Calculated properties

Fe7Co7Si2 [P-43m] | r²SCAN | highest magnetic moment on any atom 2.86 μ_B | μ_0M 1.95 T | abs(P(E_F)) 8 % | energy of the lowest non-ferromagnetic order relative to the ferromagnetic state 153 meV per magnetic atom
CsSr₂TaNb₂O₈S₂ [P4/mmm] | GGA-PBE | volume 17.3 A^3/atom
ScCrSi [Pnma] | GGA-PBE | volume 15.5 A^3/atom
SmPdSb [P6₃mc] | GGA-PBE (remark: 4f moments left out) | total magnetic moment per atom 0.00 Bohr magnetons per atom
AuP [I4₁/acd] | HSE | calculated band gap 0.37 eV
UO3 [P4/mbm], no spin | r²SCAN | volume 18.2 A^3/atom [expt.: UO3 (Pm-3m): volume 17.82 Å³/atom (diffraction)]
rubidium copper trichloride [P2₁/c] | r2SCAN+rVV10 | E_form -1.43 eV/atom
CsRbO [Pmn2₁] | r²SCAN | calculated band gap 1.70 eV
vanadium phosphorus triselenide [R3̄] | r2SCAN linear response, Monte Carlo | linear-response Néel temperature T_N 267 K
Ruddlesden–Popper Sr3Ti2O7 [I4/mmm] | r2SCANh | volume 12.8 A^3/atom [expt.: volume 12.92 Å³/atom (diffraction)]
ordered Sc₀.₅Ga₀.₅N [P3m1] | r²SCAN | total magnetic moment per atom 0.00 Bohr magnetons per atom
Li₇Mn₂Sn₄O₁₄ [C2] | r2SCAN+U | E_form -2.06 eV/atom
Cs₃Ag₃BiAs [R3m] | r2SCAN+rVV10 | E_form -0.38 eV/atom
Ba3PbS [Pnma] | GGA-PBE | E_form -1.17 eV/atom
ThTiO₄ [I4₁/amd], gap: HSE06, wavelength: 589, thickness: 500 | r2SCAN with independent particles and HSE06's gap, at 589 nm | index of refraction at λ = 589 nm (if hν is below the direct bandgap) 2.02 | optical birefringence at λ = 589 nm (provided ħω is below the direct bandgap) 0.159
YNiAs [P6₃/mmc] | GGA-PBE | E_form -1.07 eV/atom
CsCuH₂ [C2/c] | AFQMC on cohesion (with the RPA's size correction) | E_coh (AFQMC) 2.45 eV/atom | proportion of the cohesion energy arising from correlation effects 45 %
Zr₆RePd₂ [P6̄2m] | GGA-PBEsol | E_form -0.29 eV/atom
NaInF4 [I41/amd], compare: structure | RPBE | RPBE equilibrium volume 13.32 A^3/atom | E_form (GGA-RPBE) -2.456 eV/atom
Ru₂SiAs [Pmn2₁] | r²SCAN | volume 14.2 A^3/atom
KVMoO₆ [Cm] | r2SCAN+rVV10 | shear modulus G 32 GPa | Young's modulus 81 GPa
SnTaSe₂ [P6₃/mmc] | r2SCAN+rVV10 | E_form -0.70 eV/atom
Rh₂Pt₆B [Fm3̄m] | GGA-PBE | density 17.45 g/cm3 | energy relative to competing phases 86 meV atom⁻¹ | cohesive energy (E_coh) 5.67 eV/atom | DOS(E_F) 1.61 per eV per atom
Rb₃Co₂O₅ [P1] | r2SCAN+U (remark: the magnetic order is undecided) | total magnetic moment per atom 0.10 Bohr magnetons per atom